First-principles data

Calculations on tetragonal GaAuGeSe₄ (I4̄) with r²SCANh yield a calculated smallest direct gap of 1.636 eV.
With DFT-LDA, we obtain for tetragonal Zr₂Si (I4/mcm) (-2.4% strain applied along the [110] axis) a density of states within about 0.2 eV of the Fermi energy of 0.586 states/eV per atom.
Calculations on tetragonal Pd₃ScIn₂ (P4/mmm) with HSE06 hybrid DFT yield a calculated electronic band gap of 0.0 eV.
Calculations on rhombohedral BiInLiCs (R3m) with r2SCAN meta-GGA yield a calculated smallest direct gap of 0.728 eV.
With DFT (PBEsol), we obtain for tetragonal AlFe₇ (I4/mmm) (+2.4% (001) biaxial strain) a density of states within about 0.2 eV of the Fermi energy of 1.108 states/eV per atom, a near-EF spin polarization of -0.01 %, a largest local spin magnetic moment μ_spin of 2.249 Bohr magnetons, a MAE per atom (> 0 for easy axis) of -0.023 meV atom⁻¹, a magnetocrystalline anisotropy constant K (K > 0 for an easy axis) of -0.321 MJ/m³ and an orbital moment of the most magnetic element of 0.052 Bohr magnetons.
Calculations on C8H18As2O4 (C2/m) with rVV10 (remark: doubtful) yield a hole effective mass (harmonic mean over directions) of 3.557 m_e.
In the lab, C7H6ClN3O4S2 (P1) shows a = 4.875, b = 6.401, c = 8.98 Å (single crystal, 293 K, single-crystal X-ray diffraction, on the paper's own axes). With HSE06+D3, we obtain for triclinic C₇H₆ClN₃O₄S₂ (P1) an a-axis lattice constant of 4.869 Å, a b lattice parameter of 6.361 Å, a unit cell dimension c of 8.910 Å, a ρ_calc of 1.880 g/cc, an average distance from each atom to its closest neighbor of 1.245 Å and a shortest center-to-vertex distance in the O coordination polyhedron of 1.420 Å.
In the lab, TaInO4 (P2/c) shows a volume of 11.98 Å³/atom (diffraction). Calculations on orthorhombic TaInO₄ (Cmcm) with r2SCAN meta-GGA yield a volume of 15 Å³ per atom.
Calculations on Al3Ga3S6TeSe2 (Cm) (+2% biaxial strain in the (001) plane) with HSE06 hybrid DFT yield a volume of 24 Å³ per atom.
With DFT (PBEsol), we obtain for hexagonal AuH (P6₃mc) a ρ_calc of 14.29 g/cc, an a-axis lattice constant of 3.015 Å, a unit cell dimension c of 5.845 Å and a mean distance between the gold site and the 4 closest atoms of 1.963 Å.
Calculations on tetragonal Al₂NiIr₂MnZr₂ (P4̄m2) with HSE06 hybrid DFT yield a softest optical mode frequency at q = 0 (negative if unstable) of 106.7 cm^-1.
With r2SCAN meta-GGA, we obtain for tetragonal Rh₆ZrHf₃Y₂ (I4mm) an E_f of -0.9 eV/atom.
With vdW-DF3-opt2, we obtain for monoclinic AuSeO₃ (P2₁/m) a density of states within about 0.4 eV of the Fermi energy of 0.363 states/eV per atom.
With r²SCAN+D3(BJ), we obtain for monoclinic C₂H₆Hg (P2₁/c) (at a pressure of 2 GPa) a volume of 9 Å³ per atom.
With HSE06 hybrid DFT, we obtain for trigonal Zn₅CdSe₄Te₂ (P31m) (-1.6% (0001) biaxial strain) a calculated smallest direct gap of 1.900 eV, an energy difference ΔE with respect to the unstrained lattice of 5.101 meV atom⁻¹ and a direction-averaged in-plane stress σip (positive for tension) of -1.870 GPa.
Calculations on trigonal NiPt₂ (P3̄m1) with DFT (PBEsol) yield a volume of 14 Å³ per atom.
Calculations on WC-type RuB with r2SCAN meta-GGA yield a density of states within about 0.2 eV of the Fermi energy of 0.261 states/eV per atom and a mean magnitude of the group velocity on the Fermi surface of 6.999 10⁵ m/s.
In experiments on TiS (P63/mmc) at ambient pressure, the volume is 15.18 Å³/atom (diffraction). With PET-OMAD-S (machine-learned potential), we obtain for TiS (P63/mmc) (at 3 GPa) a volume of 14 Å³ per atom.
Calculations on CuAu I (-4.5% (100) biaxial strain) with rev-vdW-DF2 (remark: doubtful) yield an energy difference ΔE with respect to the unstrained lattice of 15.07 meV atom⁻¹.
With HSE06 hybrid DFT, we obtain for Pt2Si (P-62m) (+6.75% shear strain between [1-100] and [0001]) a density of states within about 0.2 eV of the Fermi energy of 0.164 states/eV per atom.
With vdW-DF-cx, we obtain for tetragonal V₃B₂ (P4/mbm) (+0.8% (001) biaxial strain) a reflectance R at λ = 589 nm of 53.87 %, a refractive index at 589 nm of 3.821, an extinction coefficient k at 589 nm of 3.145, a refractive index at 193 nm of 1.370 and an extinction coefficient k at 193 nm of 2.367.
With DFT-LDA, we obtain for monoclinic InAuGeSe₂S₂ (C2) (+0.8% strain applied along the [100] axis) a calculated smallest direct gap of 0.737 eV.
Calculations on hexagonal Bi₂NiMn₆ (P6̄2m) with HSE06 hybrid DFT (remark: not the ground state; doubtful: it relaxed to a cell whose proportions differ from the given one's by over 8%) yield a calculated electronic band gap of 0.0 eV.
Calculations on triclinic BiSn₂SbTe₅ (P1) with r2SCAN meta-GGA yield a volume of 35 Å³ per atom.